Computed values

According to HSE06 hybrid DFT, monoclinic MnFeF5 [#15] has a calculated Eg of 2.85 eV.
According to HSE06 hybrid DFT, orthorhombic BaSe [#63] has a calculated Eg of 2.23 eV. When BaSe (Fm-3m) is measured, the band gap is 3.6 eV.